DFT results

Crystal	Symmetry	System	experiment	Functional	Remark	Result
211 MAX phase vanadium aluminum carbide	-	-	-	rVV10	-	DOS near EF (about ±0.2 eV) 0.584 states/eV per atom
cubic barium zirconate	Pm-3m, #221	uniaxially strained by +2.4% along [001]	-	rigid-ion Morse (force field)	-	strain energy per atom 8.281 meV per atom; uniaxial tensile stress (negative in compression) 7.162 GPa
orthorhombic SnPN3	Amm2, #38	-	-	r2SCAN	-	mh* (harmonic average over directions) 0.897 m_0
monoclinic CrCoSn2	P2/m, #10	-	-	LDA	-	calculated bandgap energy 0.00 eV
monoclinic PtNi3GeSi3	Pm, #6	uniaxially strained by -1.2% along [010]	-	MACE-MPA-0 (machine-learned potential)	-	strain energy per atom 0.416 meV per atom; uniaxial tensile stress (negative in compression) -0.832 GPa
LiTaO3	P4/mbm	-	LiTaO3 (R3c): bulk modulus 124.6 GPa (single crystal, 298 K, constant E, Reuss value from measured single-crystal elastic constants)	PBEsol	-	compression modulus 160 GPa
trigonal CaGaGeH	P3m1, #156	-	volume 17.90 Å³/atom (diffraction)	LDA	-	mean atomic volume 16.4 Å^3/atom
Sr2FeNiO6	Fm-3m	-	-	PET-OMat-S (machine-learned potential)	-	compression modulus 120 GPa
tetragonal In2GaAlN4	I-4, #82	+3% (001) biaxial strain	-	PBEsol	-	mean atomic volume 13.2 Å^3/atom
monoclinic Au3CuBi4	P2/m, #10	-	-	PET-MAD-S 1.6 (machine-learned potential)	-	mean atomic volume 24.7 Å^3/atom
Mn2Fe2CoNi3	P4mm	+1.5% biaxial strain in the (001) plane	-	PBEsol	-	DOS near EF (about ±0.2 eV) 1.194 states/eV per atom; spin polarisation near the Fermi level 29.91 %; maximum local spin moment 2.499 μ_B; strain energy per atom 4.023 meV per atom; direction-averaged in-plane stress σip (positive for tension) 3.820 GPa
AlSb	Pa-3	-	AlSb (sphalerite, F-43m): band gap 1.6 eV (298 K)	PBE	doubtful: the gap is so narrow that the bands may be crossed or inverted	calculated bandgap energy 0.03 eV
trigonal InGa2As3	P3m1, #156	+1.6% (10-10) biaxial strain	-	PET-MAD-S 1.6+D3(BJ) (machine-learned potential)	-	mean atomic volume 24.8 Å^3/atom
trigonal TaWMo3As5	P3m1, #156	-	-	PBEsol	-	calculated bandgap energy 0.00 eV
monoclinic CoNiSi4	C2/m, #12	-0.75% (001) biaxial strain	-	PBEsol	-	DOS near EF (about ±0.4 eV) 0.177 states/eV per atom; strain energy per atom 1.271 meV per atom; direction-averaged in-plane stress σip (positive for tension) -2.135 GPa
6H-silicon carbide	P63mc, #186	+1.5% (0001) biaxial strain	-	PET-OMAD-S+D3(BJ) (machine-learned potential)	-	strain energy per atom 8.141 meV per atom; direction-averaged in-plane stress σip (positive for tension) 8.298 GPa